## NdZnSbO (P4/nmm)
HSEsol results
remark: without LO-TO splitting
highest-frequency Γ mode without LO–TO splitting: 454 1/cm

## Li3La5Ti6Nb2O26 (#3)
r2SCANh results
remark: without LO-TO splitting
highest-frequency Γ mode without LO–TO splitting: 921 1/cm

## antifluorite magnesium silicide
r2SCAN results
remark: without LO-TO splitting
highest-frequency Γ mode without LO–TO splitting: 287 1/cm
experiment: highest zone-centre phonon 267 cm⁻¹ (at 300 K)

## GaAl2N3 (#8)
r2SCAN results
remark: without LO-TO splitting
highest-frequency Γ mode without LO–TO splitting: 792 1/cm

## CdZn2S3 (#43)
r2SCANh results
remark: without LO-TO splitting
highest-frequency Γ mode without LO–TO splitting: 335 1/cm

## MgMo2O5 (#63)
r2SCAN+U results
remark: without LO-TO splitting
highest-frequency Γ mode without LO–TO splitting: 750 1/cm

## La3O3Se (R-3)
r2SCAN results
remark: without LO-TO splitting
highest-frequency Γ mode without LO–TO splitting: 432 1/cm

## CaNb3O6 (#71)
PBEsol+U results
remark: relaxed again into space group Imm2; without LO-TO splitting
highest-frequency Γ mode without LO–TO splitting: 671 1/cm

## ordered Ga0.75Al0.25N (#8)
r2SCAN results
remark: without LO-TO splitting
highest-frequency Γ mode without LO–TO splitting: 712 1/cm

## monoclinic zinc tungstate
r2SCANh results
remark: without LO-TO splitting
highest-frequency Γ mode without LO–TO splitting: 923 1/cm
experiment: highest zone-centre phonon 906.9 cm⁻¹ (wolframite, 298 K, highest Raman-active mode, Ag; infrared modes not listed, Raman spectroscopy)

## zinc silicate-IV
r2SCANh results
remark: without LO-TO splitting
highest-frequency Γ mode without LO–TO splitting: 995 1/cm

## rocksalt rubidium fluoride
r2SCAN0 results
remark: without LO-TO splitting
highest-frequency Γ mode without LO–TO splitting: 160 1/cm
experiment: highest zone-centre phonon 156 cm⁻¹ (far-infrared reflection)

## Mg2InPN4 (Pmn21)
r2SCAN results
remark: without LO-TO splitting
highest-frequency Γ mode without LO–TO splitting: 912 1/cm

## pyrochlore cadmium pyroantimonate
r2SCAN results
remark: without LO-TO splitting
highest-frequency Γ mode without LO–TO splitting: 831 1/cm

## galaxite (manganese aluminate)
r2SCAN+U results
remark: without LO-TO splitting
highest-frequency Γ mode without LO–TO splitting: 780 1/cm
experiment: highest zone-centre phonon 775 cm⁻¹ (single crystal, Raman)

## Li2ZrTeO6 (#146)
PBE0 results
remark: without LO-TO splitting
highest-frequency Γ mode without LO–TO splitting: 835 1/cm

## KBOC (#160)
r2SCANh results
remark: without LO-TO splitting
highest-frequency Γ mode without LO–TO splitting: 1452 1/cm

## Ba2La4CuPtO10 (#65)
r2SCAN+U results
remark: without LO-TO splitting
highest-frequency Γ mode without LO–TO splitting: 698 1/cm

## orthorhombic ferric molybdate
r2SCAN+U results
remark: without LO-TO splitting
highest-frequency Γ mode without LO–TO splitting: 1002 1/cm

## Cs3VF8 (#186)
r2SCAN+U results
remark: without LO-TO splitting
highest-frequency Γ mode without LO–TO splitting: 670 1/cm

## sodium erbium fluoride (#141)
r2SCAN results
remark: without LO-TO splitting
highest-frequency Γ mode without LO–TO splitting: 483 1/cm

## scheelite-type dysprosium niobate
PBE0 results
remark: without LO-TO splitting
highest-frequency Γ mode without LO–TO splitting: 824 1/cm

## MgHgSi2P4 (#82)
r2SCAN results
remark: without LO-TO splitting
highest-frequency Γ mode without LO–TO splitting: 479 1/cm

## Ca6TiO8 (#225)
r2SCAN results
remark: without LO-TO splitting
highest-frequency Γ mode without LO–TO splitting: 587 1/cm

## RaSrDy4O8 (Pmc21)
PBE0 results
remark: without LO-TO splitting
highest-frequency Γ mode without LO–TO splitting: 626 1/cm

## chalcopyrite BeSnAs2 (#122)
r2SCANh results
remark: without LO-TO splitting
highest-frequency Γ mode without LO–TO splitting: 522 1/cm

## monoclinic lanthanum tantalate
r2SCANh results
remark: without LO-TO splitting
highest-frequency Γ mode without LO–TO splitting: 880 1/cm
experiment: highest zone-centre phonon 832 cm⁻¹ (polycrystal, 97.5% dense, infrared reflectivity fit)

## NaCa3MgFeSi4O14 (P1)
r2SCAN+U results
remark: without LO-TO splitting
highest-frequency Γ mode without LO–TO splitting: 1038 1/cm

## orthorhombic antimony trioxide (#56)
r2SCANh results
remark: without LO-TO splitting
highest-frequency Γ mode without LO–TO splitting: 740 1/cm
experiment: highest zone-centre phonon 683 cm⁻¹ (by Raman scattering)

## Sr4Nb2O9 (#176)
HSE06 results
remark: without LO-TO splitting
highest-frequency Γ mode without LO–TO splitting: 820 1/cm

## Ba2O(SO4) (#12)
r2SCAN0 results
remark: without LO-TO splitting
highest-frequency Γ mode without LO–TO splitting: 1195 1/cm

## AgCd2AlO4 (#121)
B3LYP results
remark: without LO-TO splitting
highest-frequency Γ mode without LO–TO splitting: 679 1/cm